formula  space group  expt.  theory  remark  result
Sn5W8O22  P6_3/m, No. 176  -  HSE06  -  calculated minimum direct band gap 2.40 eV
Zr2MoO6  P-1, No. 2  -  HSE06  -  calculated minimum direct band gap 1.88 eV; ρ 6.17 g/cm3
Bi2ZnO5  Pbca, No. 61  -  HSE06  -  calculated minimum direct band gap 1.40 eV
CaAlO(BO3)  Ccc2, No. 37  -  HSE06  -  calculated minimum direct band gap 6.55 eV; ρ 2.59 g/cm3; formation energy ΔEcp relative to the most competing phases -6 meV per atom
NiWO4  P2/c  optical gap = 3.0 eV (from a Tauc plot that assumes an indirect gap, at room temperature, by optical absorption, on a platelet of compacted powder); NiWO4 (P2/c): smallest direct gap = 3.0 eV (nanostructure, UV-Vis-NIR absorbance)  HSE06  -  calculated minimum direct band gap 4.03 eV; calculated electronic band gap Eg with SOC included 3.90 eV
SrLa2O4  Fd-3m  -  HSE06  -  calculated minimum direct band gap 5.16 eV; ρ 5.23 g/cm3; formation energy ΔEcp relative to the most competing phases 61 meV per atom
CdIn2SiAs4  I-42m, No. 121  -  HSE06  -  calculated minimum direct band gap 0.98 eV
GaNbO4  C2/m, No. 12  -  HSE06  -  calculated minimum direct band gap 5.41 eV
K2TeBr2Cl4  P2_1/c, No. 14  -  HSE06  -  calculated minimum direct band gap 3.33 eV
Y3Sc2Ga3O12 garnet  -  density = 5.2 g/cm³ (garnet)  HSE06  -  calculated minimum direct band gap 5.52 eV; ρ 5.19 g/cm3; formation energy ΔEcp relative to the most competing phases -23 meV per atom
Sc2GeTe4  C2/m, No. 12  -  HSE06  -  calculated minimum direct band gap 1.19 eV; calculated electronic band gap Eg with SOC included 0.57 eV
Ni2InSbO6  R3, No. 146  -  r2SCAN  -  calculated minimum direct band gap 1.43 eV
Cu2ZnIn2S5  C222_1, No. 20  -  HSE06  -  calculated minimum direct band gap 1.49 eV; calculated electronic band gap Eg with SOC included 1.48 eV
Na2Te4O9  P-1, No. 2  -  HSE06  -  calculated minimum direct band gap 4.53 eV; calculated electronic band gap Eg with SOC included 4.38 eV; ρ 4.77 g/cm3; formation energy ΔEcp relative to the most competing phases -10 meV per atom
Ca3V2O7  Cmc2_1, No. 36  -  HSE06  -  calculated minimum direct band gap 2.26 eV
Sr2ZnSi2O7  P-421m  -  HSE06  -  calculated minimum direct band gap 6.23 eV; calculated electronic band gap Eg with SOC included 5.81 eV
HoAgTe2  P-42_1m, No. 113  -  r2SCAN  4f levels left out  calculated minimum direct band gap 1.12 eV
Cu2MgSnSe4  I-42m, No. 121  -  HSE06  -  calculated minimum direct band gap 0.96 eV; calculated electronic band gap Eg with SOC included 0.88 eV
Mg3TeO6  R-3, No. 148  -  HSE06  -  calculated minimum direct band gap 5.42 eV
Cd3Se2S  Cc, No. 9  -  HSE06  -  calculated minimum direct band gap 1.64 eV; ρ 5.26 g/cm3; formation energy ΔEcp relative to the most competing phases 4 meV per atom
BiICl2  C2/m  -  HSE06  -  calculated minimum direct band gap 3.41 eV
LiCuCO3  Ibca  -  HSE06  -  calculated minimum direct band gap 4.25 eV
ThRhSb  F-43m  -  HSE06  -  calculated minimum direct band gap 1.65 eV; calculated electronic band gap Eg with SOC included 1.14 eV
YAsTe  Pnma, No. 62  -  HSE06  -  calculated minimum direct band gap 0.60 eV